Calculated properties

## pyrargyrite Ag3SbS3 in R3c, -1.2% biaxial strain in the (0001) plane
PET-OMat-S+D3(BJ) (machine-learned potential) results
volume per atom: 21 A^3/atom
measured: unstrained Ag3SbS3 (R3c): volume = 21.94 Å³/atom (diffraction)

## Ni2In-type Rb2S in P63/mmc
SevenNet-l3i5 (machine-learned potential) results
volume per atom: 34 A^3/atom
measured: Rb2S (Fm-3m): volume = 37.31 Å³/atom (diffraction)

## AlB3N4 in P-6m2, at 4 GPa
r²SCAN+D3(BJ) results
direction-averaged hole mass mh (harmonic mean): 1.259 m_e

## Mg2PCl in R3m
r²SCAN results
remark: doubtful
direction-averaged hole mass mh (harmonic mean): 0.480 m_e